Simulation summary

HSE06 hybrid DFT predicts that hexagonal InFeO3 (remark: not the ground state; without LO-TO splitting) has a highest-frequency Γ mode without LO–TO splitting of 661 1/cm.
HSE06 hybrid DFT gives RuGa2 (Fddd, #70) (+2% (100) biaxial strain) a computed band gap of 0.37 eV. In experiments on unstrained RuGa2 (Fddd), the band gap is 0.42 eV (thermal gap).
r2SCAN meta-GGA gives Ba2Mg3In (R-3m) a mean atomic volume of 32.7 A^3/atom.
EAM (force field) predicts that Ti6Co4CuAg (I4/mmm) (remark: doubtful: it relaxed to a cell whose proportions differ from the given one's by over 8%) has a S-wave velocity of the polycrystalline material of 2.420 km s⁻¹ and a Debye temperature from elastic constants of 329.1 K.
r2SCAN meta-GGA predicts that RuAl2 (Fddd, #70) has a lattice parameter a of 4.707 Å, a b lattice parameter of 7.979 Å, a c-axis length of 8.783 Å, a density of 6.244 g/cm³, a ⟨dNN⟩ of 2.570 Å and a shortest Al–neighbor distance in the first coordination shell of 2.570 Å. Experimentally, RuAl2 (Fddd) has a = 4.716, b = 8.011, c = 8.788 Å (powder, X-ray Rietveld refinement, on the paper's own axes) and a density of 6.206 g/cm³ (X-ray).
HSE06 hybrid DFT predicts that Mg2ScPd3 (P4/mmm, #123) (uniaxially strained by +1.5% along [110]) has a mean atomic volume of 16.8 A^3/atom.
r2SCAN meta-GGA gives BeMgSnSiP4 (I-4, #82) a hole effective mass mh* harmonically averaged over directions of 0.328 m₀.
DFT (PBEsol) predicts that Hf2PtAl3 (Cmmm, #65) has a B0 of 139 GPa.
r2SCAN meta-GGA predicts that ScTiSi (P4/nmm, #129) has a DOS within ~0.4 eV of EF of 0.807 states/eV per atom.
r2SCAN+D3(BJ) gives In2S2Se (R-3m, #166) a mean atomic volume of 23.3 A^3/atom.
r2SCAN meta-GGA predicts that BeHgCdSe3 (Imm2, #44) has an electron band mass of 0.10 m₀.
r2SCAN+rVV10+SOC predicts that PdIn2 (I4/mcm, #140) (-1.6% (100) biaxial strain) has a computed band gap of 0.00 eV.
AM05 predicts that Li2CdSnTe2Se2 (Fmm2, #42) has a computed band gap of 0.63 eV.
SevenNet-0 (machine-learned potential) gives SrMg2P2O8 (R-3, #148) (remark: without LO-TO splitting) a highest-frequency Γ mode without LO–TO splitting of 1139 1/cm.
AM05 gives V3W2 (I4/mmm, #139) a DOS within ~0.2 eV of EF of 1.049 states/eV per atom.
HSE06 hybrid DFT gives V2SiO5 (I41/amd) (-4.5% uniaxial strain along [001]) a net magnetic moment μ of 0.50 μ_B/atom.
DFT (PBEsol) predicts that YIr2Sn (I4/mmm, #139) has a Debye temperature from elastic constants of 300.2 K.
r2SCAN meta-GGA gives ZrVNb2 (Imm2, #44) a DOS within ~0.4 eV of EF of 1.186 states/eV per atom, a spin polarization near the Fermi level of -1.20 %, a largest local magnetic moment (spin contribution) of 2.295 μB and a mixing enthalpy with respect to Fd-3m VNb and Fd-3m ZrNb of -16.06 meV/atom.
SevenNet-l3i5 (machine-learned potential) predicts that Si3C (R3m, #160) (pressure: 2.5 GPa) has a mean atomic volume of 14.5 A^3/atom.
DFT (PBEsol) gives ordered In0.6Ga0.2Al0.2Sb (R3m, #160) a VRH shear modulus G of 23.00 GPa, an E_Hill of 59.12 GPa, an elastic stiffness coefficient c11 of 79.71 GPa, an elastic stiffness coefficient c12 of 31.19 GPa, an elastic stiffness coefficient c13 of 25.94 GPa and an elastic stiffness coefficient c33 of 87.50 GPa.
HSE06 hybrid DFT predicts that Ti4NbWAl6 (C2/m, #12) has a DOS within ~0.4 eV of EF of 0.497 states/eV per atom, a VRH shear modulus G of 71.91 GPa, an E_Hill of 184.2 GPa, an isotropic Poisson ratio (VRH) of 0.281, a polycrystalline P-wave velocity of 6.550 km s⁻¹ and a S-wave velocity of the polycrystalline material of 3.614 km s⁻¹.
r2SCAN meta-GGA gives Bi2AlO4F (C2/m, #12) a density of 7.483 g/cm³, a ⟨dNN⟩ of 2.073 Å, a lattice parameter a of 9.662 Å, a b lattice parameter of 3.202 Å, a conventional-cell β of 120.4 degrees and a ⟨d⟩ from the Al site to its 6 NNs of 1.979 Å.
HSE06 hybrid DFT predicts that SrMgZnGa2 (I-4m2, #119) (pressure: 2 GPa) has a computed band gap of 0.00 eV.
r2SCAN meta-GGA gives Be2CdZn3Te6 (P3m1) (+3% shear strain between [1-100] and [11-20]) (remark: without LO-TO splitting) a highest-frequency Γ mode without LO–TO splitting of 480 1/cm.